DFT results

BiSbSe2Te [C2/m], freestanding sheet, 1L nanosheet / vdW-DF-cx / electron effective mass: 0.11 electron masses
GeSi3(11-20) surface [R3m], H-terminated 15.5 Å slab / HSE06@PBE / calculated smallest direct gap: 1.437 eV
PdSe2 [Pbca], neutral Se_i defect, calculated in a cell of 24 atoms / r2SCAN+rVV10 / density of states within about 0.4 eV of the Fermi level: 0.501 states/eV per atom
SrHg [Pm-3m] / MACE-MPA-0 (machine-learned potential) / volume: 33 Å³ per atom; vs measured: volume = 30.16 Å³/atom (diffraction)